r2SCAN run on cubic Li (Fm-3m) finished: phonon-limited resistivity at 300 K = 8.8 μΩ cm; vs experimental value: Li (Im-3m): resistivity = 9.35 μΩ cm (298 K, conductivity)
r2SCAN run on cubic LaH2, (001) in-plane biaxial strain of -1.5% finished: resistivity from phonons at 300 K (in the basal plane) = 20.35 μΩ cm, resistivity from phonons at 300 K (along c) = 22.39 μΩ cm, electron-phonon coupling constant λ = 0.257, electrons' mean free path at 300 K = 8.289 nm; vs experimental value: unstrained LaH2 (Fm-3m): resistivity = 30 μΩ cm (295 K)
r2SCAN run on zinc-blende CdTe (F-43m) finished: calculated band gap = 1.15 eV; vs experimental value: band gap = 1.56 eV (bulk)
r2SCAN run on C15 ZrW2, (110) in-plane biaxial strain of +1% finished: volume = 18.7 Å³/atom; vs experimental value: unstrained ZrW2 (Fd-3m): volume = 18.51 Å³/atom (diffraction)
r2SCAN run on NbRuAl2 (I-4m2) finished: calculated band gap = 0.00 eV
PW91 run on tetragonal HfAl2 (I4/mmm) finished: density of states within about 0.2 eV of the Fermi level = 0.440 states/eV per atom, mean Fermi velocity = 5.703 10⁵ m/s
GW (G0W0@PBEsol) run on Al2PAs (P-4m2) finished: calculated band gap = 1.89 eV
HSE06@PBE run on cubic Be2C (Fm-3m) finished: calculated band gap = 1.92 eV
PET-OMAD-S (machine-learned potential) run on full-Heusler LiIrGa2, at a pressure of 9 GPa finished: bulk modulus = 171 GPa
PBEsol run on tetragonal ordered W0.6Mo0.4 (I4/mmm) finished: lattice constant a = 3.144 Å, lattice constant c = 15.72 Å, density = 15.88 g/cm³, mean distance to the nearest neighbour = 2.721 Å
SCAN run on rhombohedral LiCoTe2 (R-3m) finished: density of states within about 0.2 eV of the Fermi level = 0.221 states/eV per atom, mean Fermi velocity = 2.927 10⁵ m/s
PET-OMAD-S+D3(BJ) (machine-learned potential) run on trigonal InGaAlP3 (P3m1), uniaxial strain ε = +1.6% along [0001] finished: volume = 21.5 Å³/atom
PBEsol run on hexagonal Pd2AgSn (P-6m2) (remark: without LO-TO splitting) finished: highest zone-center phonon frequency = 207 cm-1
PBE run on tetragonal Ti2CN (P4/mmm) (remark: doubtful: it includes the strain energy of another functional's geometry) finished: energy of mixing from TiC and TiN in the Fm-3m structure = -35.69 meV/atom
PBEsol run on PtCuAl3 (P3m1), on the lattice of NiCuAl3 finished: phonon-limited resistivity at 300 K = 6.8 μΩ cm
HSE06@PBE run on chalcopyrite LiAlTe2 finished: calculated band gap = 2.98 eV